DFT results

Compound	Space group	Case	Functional	Remark	Result	observed
TlSe-type In0.5Ga0.5Te	-	+1% (110) biaxial strain	GGA-PBEsol	without LO-TO splitting	highest phonon wavenumber at q = 0 (without LO–TO splitting) 216 cm^-1	-
ordered ZnSe0.75Te0.25	Pmm2	-	r2SCAN+rVV10	-	volume 24 Å3/atom	-
ordered Si0.25Ge0.75O2	P-4	-	GGA-PBEsol	-	average high-frequency dielectric constant 2.670; directionally averaged long-wavelength refractive index 1.634; optical birefringence (extraordinary minus ordinary) 0.017	-
Au1 Cs1 Te1	Cmcm	-	HSE	-	calculated Eg (direct) 2.704 eV	-
Ta4AgPd5	Cmmm	-	GGA-PBEsol	-	volume 16 Å3/atom	-
Ge2 Ta1	I4/mmm	-	mBEEF	-	volume 16 Å3/atom	Ge2 Ta1 (P6222): volume 15.79 Å³/atom (diffraction)
In2 Rh1 Y1	Cmcm	-	HSE	-	volume 22 Å3/atom	-
Cl2 Mn1 O2 Sr2	I4/mmm	-	GGA-PBEsol	-	lowest q = 0 optical phonon frequency ν_opt (minus sign if imaginary) 85.86 cm^-1	-